Computed values

Compound  Space group  System  Method  Remark  Result  experimental value
HfGeSiN4  Cm  +1.2% biaxial strain in the (001) plane  PET-OMAD-S+D3(BJ) (machine-learned potential)  -  energy relative to the unstrained structure 4.293 meV per atom; avg. in-plane stress (+ = tension) 5.414 GPa  -
InSb  -  +1% axial strain in the [110] direction  WC  -  calculated band-gap energy 0.00 eV  unstrained InSb (sphalerite, F-43m): band gap = 0.18 eV (at Γ)
InAlN2  P3m1  +0.5% biaxial strain in the (0001) plane  GGA-PBEsol  -  electron effective mass m* 0.14 m₀  -
HfVPtTe₆  P3m1  -  LDA  -  electronic density of states near the Fermi level (within about 0.2 eV) 0.514 states/eV per atom; spin polarization ratio near the Fermi energy 51.72 %; largest single-site spin moment (m_max) 1.458 μB  -
WMo₃Se₈  Pmm2  -  GFN1-xTB (tight binding)  doubtful: it relaxed to a cell whose proportions differ from the given one's by over 8%  reciprocal of the direction-averaged inverse hole effective mass 0.970 m₀  -
Sr₂TiSnO₆  I4/m  -  GGA-PBE  doubtful: it includes the strain energy of another functional's geometry  E_f -2.59 eV per atom  -
VWMoS₆  -  free-standing 2D crystal, in the unit cell of NbWMoS₆  optB86b-vdW  -  work function Φ 5.97 eV  -
NbWS2Se2  P3m1  -2.4% biaxial strain in the (0001) plane  MS2  -  calculated band-gap energy 0.00 eV  -
Pb₂NbZrO₆  P4/mmm  ε_biax = -1% in the (001) plane  GGA-PBE  -  electronic density of states near the Fermi level (within about 0.2 eV) 0.367 states/eV per atom; energy relative to the unstrained structure 2.748 meV per atom; avg. in-plane stress (+ = tension) -3.403 GPa  -
NiAlF5  C2/m  +1.6% biaxial strain in the (001) plane  GGA-PBEsol  -  largest single-site spin moment (m_max) 1.704 μB; avg. in-plane stress (+ = tension) 4.163 GPa  -
PtCu3Al4  P4/mmm  -1.5% biaxial strain in the (001) plane  PET-MAD-S 1.6 (machine-learned potential)  -  atomic volume 13.3 Å³/atom  -
Si₈CGe₇  Amm2  +2% axial strain in the [100] direction  GGA-PBE  -  electronic density of states near the Fermi level (within about 0.4 eV) 0.068 states/eV per atom  -
MnSe  R3̄m  ε_biax = +2% in the (112̄0) plane  r²SCAN  -  electron effective mass m* 0.68 m₀  -
CuPt-type InGaP₂  -  -  GGA-PBEsol  -  calculated band-gap energy 0.66 eV  band gap = 1.8 eV (CuPt-ordered, 298 K, approximate, spontaneously ordered sample)
NbBr₄  C2/m  -  PET-OMat-S (machine-learned potential)  doubtful: it includes the strain energy of another functional's geometry  E_f -1.03 eV per atom  -
L10 PtZn  -  at 6 GPa  GGA-PBE  -  lattice parameter along the a axis 2.850 Å; lattice constant c 3.489 Å; density 15.27 g cm⁻³; average nearest-neighbour interatomic distance 2.665 Å; minimum distance from Zn to its nearest neighbors 2.665 Å; maximum first-shell Zn–neighbour separation r_max 2.850 Å  PtZn (P4/mmm) at ambient pressure: a = 2.864, c = 3.51 Å (diffraction)